At the r2SCAN meta-GGA level, HP3-silicon disulfide shows a volume per atom of 22 Å^3/atom. Measurements on it find a volume of 21.34 Å³/atom (diffraction).

At the DFT-LDA level, Zn4SSeTe2 (space group Amm2, No. 38) shows a volume per atom of 23 Å^3/atom.

According to MACE-MPA-0 (machine-learned potential), NbVMo2 (space group Fm-3m, No. 225) has a volume per atom of 16 Å^3/atom.

According to r2SCAN meta-GGA, PdPt5 (space group C2/m, No. 12) has a volume per atom of 15 Å^3/atom.

At the DFT (PBEsol) level, Mg3Hf4Zr2N3 (space group P-1, No. 2) shows a volume per atom of 17 Å^3/atom.

At the HSE06 hybrid DFT level, strontium telluride (space group P63/mmc, No. 194) (under 6 GPa pressure) shows a volume per atom of 33 Å^3/atom.

According to TM, TiCu2Ga (space group P4/mmm, No. 123) has a volume per atom of 13 Å^3/atom.

According to r2SCAN meta-GGA, ZrSnO4 (space group P-421m, No. 113) (2/2 SL) has a volume per atom of 13 Å^3/atom.

At the DFT (PBEsol) level, TaNi6Ga (space group P4/mmm, No. 123) shows a volume per atom of 11 Å^3/atom.

At the r2SCAN meta-GGA level, MgZr3N (space group Pmmm, No. 47) (under 12 GPa pressure) shows a volume per atom of 17 Å^3/atom.

At the r2SCAN meta-GGA level, LaScNi2Sn2 (space group P-3m1, No. 164) (under 2 GPa pressure) shows a volume per atom of 21 Å^3/atom.

At the PET-OMAD-S (machine-learned potential) level, Pt5Ge (space group P-1) shows a volume per atom of 15 Å^3/atom.

According to DFT (PBEsol), AlB3P4 (space group Cm) has a volume per atom of 14 Å^3/atom.

At the DFT (PBEsol) level, Hf4GaSi (space group I422) shows a volume per atom of 19 Å^3/atom.

At the DFT (PBEsol) level, In3AlPAs3 (space group R3m, No. 160) shows a volume per atom of 26 Å^3/atom.

According to r2SCAN meta-GGA, orthorhombic tin monosulfide (space group Pnma, No. 62) has a volume per atom of 26 Å^3/atom. As measured, SnS (Pnma) has a volume of 24.31 Å³/atom (diffraction).

According to optB86b-vdW, TiIrPdCu (space group F-43m, No. 216) has a volume per atom of 14 Å^3/atom.

At the HSE06 hybrid DFT level, NaBaAs (space group P63/mmc) shows a volume per atom of 31 Å^3/atom.

According to HSE06 hybrid DFT, HgZn2SeTe2 (space group Imm2, No. 44) (+0.5% [010] uniaxial strain) has a volume per atom of 29 Å^3/atom.

At the DFT (PBEsol) level, NiPdO2 (space group I4122, No. 98) shows a volume per atom of 11 Å^3/atom.

At the HSE06+D3(BJ) level, zirconium trisulfide (space group P21/m, No. 11) (-3% [010] uniaxial strain) shows a volume per atom of 19 Å^3/atom.

At the PET-OMat-S (machine-learned potential) level, In4Ga2As3Sb3 (space group P3m1, No. 156) (-1% [1-100] uniaxial strain) shows a volume per atom of 31 Å^3/atom.

At the r2SCAN meta-GGA level, ZrAuGe2 (space group P4/nmm) shows a volume per atom of 18 Å^3/atom.

At the HSE06 hybrid DFT level, La2Pt4ZnAg3 (space group C222, No. 21) shows a volume per atom of 21 Å^3/atom.